Formula; Space group; System; Theory; Remark; Result; experiment
Bi3Cu4InW8O32; P-1; -; r²SCAN; -; atomic volume 13.0 Å³ per atom; -
SnTi2CaO6; No. 38; -; r²SCAN; -; atomic volume 12.8 Å³ per atom; -
CsYCdSe3; Cmcm; (010) surface, atoms: as cut; HSE06, as a correction to r2SCAN+rVV10; -; "ionization potential from the HSE06 hybrid functional 2.76 eV; E_vac − E_C (HSE06) -0.33 eV"; -
NiCo3; No. 194; -; r²SCAN; -; "equilibrium crystal shape (ECS) elongation 1; equilibrium morphology flatness 1; Wulff area fraction of the main facet family 41 %; Wulff-averaged surface energy 2.52 J/m^2; formation energy E_f of 5 nm NPs 0.190 eV per atom; sphericity of the Wulff shape 0.95"; -
ErPd2Si2; I4/mmm; (103) surface; RPBE; -; adsorption energy of intact H2 (RPBE) -0.10 eV; -
rhombohedral lanthanum oxyfluoride; -; -; r²SCAN; -; "self-trapped hole (STH) level above E_v 2.20 eV; hole self-trapping energy 0.63 eV; O-site self-trapped hole (STH) level above the valence band edge 2.20 eV"; -
D1a Ni4Mo; -; -; r²SCAN; -; "mass density 9.72 g/cm^3; energy relative to competing phases 6 meV per atom; cohesive energy per atom 4.87 eV per atom; total density of states (TDOS) at E_F 1.06 per eV per atom"; -
GaHf2C; No. 194; -; GGA-PBEsol; -; "Wulff-averaged surface energy 2.19 J/m^2; Wulff area fraction of the main facet family 40.6 %; equilibrium morphology flatness 1; equilibrium crystal shape (ECS) elongation 1.07; sphericity of the Wulff shape 0.94; formation energy E_f of 5 nm NPs -0.530 eV per atom"; -
ZrGe2O6; No. 136; spin-paired calculation; r²SCAN; -; E_form -2.35 eV per atom; -
KSbP2S6; P21; -; evGW0 from r2SCAN; -; lowest direct quasiparticle bandgap at the evGW₀ level 3.77 eV; optical gap 2.9 eV (give or take 0.1, at room temperature, by diffuse reflectance, on a powder)
RuCr7Nd8O24; No. 2; -; r2SCAN+U; -; atomic volume 11.7 Å³ per atom; -
In5Lu6BO18; No. 8; -; r2SCANh; -; "theoretical E_g^dir 2.83 eV; theoretical band gap in the presence of spin-orbit coupling 2.45 eV; mass density 8.26 g/cm^3; energy relative to competing phases 122 meV per atom"; -
2H-tungsten disulfide; -; carriers: holes; HSE06 with spin-orbit coupling where it matters, at 300 K; -; hole density-of-states effective mass (HSE06) 0.62 m_0; -
Zr3AlN2; No. 194; (0001) surface plane; learned potential, on a structure that it relaxed and DFT didn't; -; ML-potential ΔE_ads(CO) on the ML-relaxed, not DFT-relaxed, structure -3.23 eV; -
Fe3Ti5; No. 229; -; r²SCAN; -; "largest site-resolved magnetic moment 2.09 μB; net magnetization 0.13 T; abs((N_↑ − N_↓)/(N_↑ + N_↓)) at E_F 36 %"; -
Sn3Se4; R-3m; (0001) surface; the study of adsorption in HSE06+D4 (starting from r2SCAN's structures); -; E_ads of CO (HSE06+D4) -0.10 eV; -
BaO2·8H2O; No. 15; -; r²SCAN; -; E_form -1.17 eV per atom; BaO2(H2O)8 (phase not stated): formation enthalpy -718.6 kcal/mol (298 K)
hexagonal perovskite Ta4Ba5O15; -; (0001) surface plane; LDA; -; surface energy per unit area 0.82 J/m^2; -
Au2Pd3Ca; No. 191; -; r²SCAN; -; bulk modulus 121 GPa; -
Zn3La4O9; No. 15; -; r²SCAN; -; atomic volume 16.7 Å³ per atom; -
BeCd8Mg7Se8S8; No. 8; -; HSEsol; -; E_form -1.07 eV per atom; -
Ca3As4; No. 43; -; r2SCAN+rVV10; -; atomic volume 24.4 Å³ per atom; -
VLa3O6; No. 36; (110) surface plane; band alignment (HSE06, as a correction to r2SCAN); about 0.8 eV less on a face of like energy; ΔE_c relative to InP (HSE06) 3.71 eV; -
Sn3Ti2O10; No. 35; -; r²SCAN; -; "self-trapped hole (STH) level above E_v 1.37 eV; hole self-trapping energy 0.357 eV"; -
In5Gd3O12; No. 230; -; BEEF-vdW; the magnetic order is undecided; "largest site-resolved magnetic moment 6.87 μB; net magnetization 0.84 T"; -
Ga2Mn2Si; No. 164; (11-20) surface plane; r²SCAN; -; work function Φ 4.56 eV; -
Na7Sr8Mn8AgH48; Cm; (1-10) surface; r²SCAN; -; surface energy per unit area 0.41 J/m^2; -
ZnTi3O; No. 63; (130) surface plane; r²SCAN; -; r²SCAN adsorption energy E_ads of molecularly adsorbed H2 -0.52 eV; -
Au8Ag7BaF32; No. 97; -; PBE0; -; "mass density 6.61 g/cm^3; energy relative to competing phases 41 meV per atom"; -
Sn3PdEr3; No. 12; (10-1) surface plane; r²SCAN; -; work function Φ 3.53 eV; -
Li2Cu3Ga; R-3m; -; GGA-PBEsol; -; "mass density 5.55 g/cm^3; energy relative to competing phases 9 meV per atom; total density of states (TDOS) at E_F 0.27 per eV per atom"; -
Zn2CdSe3; No. 9; -; r2SCAN+rVV10; -; "elastic shear modulus 23 GPa; elastic modulus 62 GPa"; -